Crystal  Space group  System  Theory  Remark  Result  lab value
H6MnNaRb2  #164  -  BEEF-vdW  -  bulk modulus 13 GPa  -
β-lithium orthotantalate  -  -  PBE0  -  calculated band gap 6.90 eV  smallest direct gap = 4.85 eV (diffuse reflectance)
Ca4O10Sn3  #139  -  HSE06 hybrid DFT  -  energy of formation -2.29 eV per atom  -
HfMgN2  #156  -0.5% (11-20) biaxial strain  PET-MAD-S 1.6 (machine-learned potential)  -  volume 12.3 Å³ per atom  -
Y2MnS4  Fd-3m  +3% uniaxial strain along [001], other dimensions held  rSCAN  -  net moment 0.71 μB per atom  -
Cu4ReSeTe3  #8  -  DFT (PBEsol)  -  volume 21.3 Å³ per atom  -
AuAgPd6In4  P3m1  -  mBEEF  -  energy of formation -0.44 eV per atom  -
Bi2O7Si2  #12  +1% (001) biaxial strain  r2SCAN meta-GGA  -  mean electron mass 0.75 electron masses  -
Pt3SnTe8  #12  -  DFT (PBEsol)  -  density 9.371 g/cm³; mean distance to the nearest neighbour 2.721 Å  -
CuNiPd2Sn4  #12  -  DFT (PBEsol)  -  lowest optical phonon at the zone centre (negative if imaginary) 70.15 cm⁻¹  -
carbon dioxide (CO2)  #136  at 0.5 GPa  HSE06+D3  without LO-TO splitting  top optical phonon 2432 cm⁻¹  CO2 (alpha-CO2 (cubic), Pa-3): highest zone-centre phonon = 2344 cm⁻¹ (film, 65 K, infrared transmission spectroscopy)
lead carbonate (PbCO3)  #59  keeping the BaCO3 lattice  HSE06+BSE  -  binding energy of the lowest direct exciton 0.732 eV; energy of the lowest bright exciton 4.319 eV; refractive index at 589 nm with excitons 2.207  unstrained PbCO3 (cerussite, Pnma): refractive index = 2.08 (at 589 nm, single listed value)
AuScSe2  #166  -  r2SCAN meta-GGA  -  volume 21.8 Å³ per atom  -
Rb2Se5Si2  #15  -1.2% (001) biaxial strain  DFT (PBEsol)  -  volume 31.8 Å³ per atom  -
La4N5Zr  #87  -  HSE06 hybrid DFT  -  energy of formation -1.43 eV per atom  -
In3N7Sc4  #139  ordered I4/mmm structure with 38% unlike-atom pairs  HSE06 hybrid DFT  -  calculated smallest direct gap 1.673 eV; energy relative to the I4mm order -2.363 meV/atom  -